First-principles data

According to HSE06+D3, C16H4F6P2S2 (P-1) has a theoretical band-gap energy of 2.26 eV.
At the HISS level, GaMn6ZrSi5 (P-6m2) shows a theoretical band-gap energy of 0.00 eV.
According to vdW-DF2, C4H6Te4 (P21/c) (remark: doubtful: the cells may differ in a second way, such as a distortion that only some of them made, so their differences needn't come from the stated change) has a theoretical band-gap energy of 0.00 eV.
At the DFT-HSE06 level, Mg2PN3 (Cmc21) (+1.5% uniaxial strain along [001], other dimensions held) shows a theoretical band-gap energy of 5.04 eV. In experiments on unstrained Mg2PN3 (Cmc21), the band gap is 5.3 eV (powder, N K-edge X-ray emission and absorption spectroscopy).
At the r2SCAN0 level, Ag2Sc2Te3Se (Pc) (on the lattice of Ag2In2Te3Se) shows a theoretical band-gap energy of 3.26 eV.
According to evGW0@r2SCAN, hafnium silicate (HfSiO4) (F-43m) (+2.4% [110] uniaxial strain) has a theoretical band-gap energy of 7.39 eV. As measured, unstrained HfSiO4 (amorphous) has a band gap of 6.0 eV.
At the DFT-HSE06 level, chalcostibite CuSbS2 (Pnma) shows a theoretical band-gap energy of 1.69 eV. As measured, it has a band gap of 1.5 eV (direct, p-type).
According to DFT-r2SCAN, In5GaN2As4 (Cm) (-1% biaxial strain in the (010) plane) has a theoretical band-gap energy of 0.00 eV.
At the HSE06+D3(BJ) level, NbZr2Hf2S10 (P3m1) (at 1.5 GPa) shows a theoretical band-gap energy of 0.00 eV.
At the TPSS level, TlBaO3 (Pm-3m) shows a theoretical band-gap energy of 0.00 eV.
According to AK13, Mg2BeSeTe2 (Imm2) (under biaxial strain of -2.4% in the (010) plane) has a theoretical band-gap energy of 3.06 eV.
At the DFT-PBEsol level, CuPdPtCo (P4mm) (parallel spins) shows a theoretical band-gap energy of 0.00 eV.
According to DD-r2SCANH+SOC, HgCdS2 (Pna21) (under biaxial strain of -1.5% in the (001) plane) has a theoretical band-gap energy of 1.50 eV.
According to DFT-HSE06, Ga2AuRh4Fe (P4/mmm) (under biaxial strain of -3% in the (001) plane) has a theoretical band-gap energy of 0.00 eV.
At the HLE17 level, C12H30I4N2 (C2/m) shows a theoretical band-gap energy of 2.04 eV.
At the DFT-PBEsol level, vanadium monotelluride (VTe) (Cmcm) (+2.4% [100] uniaxial strain, lateral dimensions fixed) shows a theoretical band-gap energy of 0.00 eV.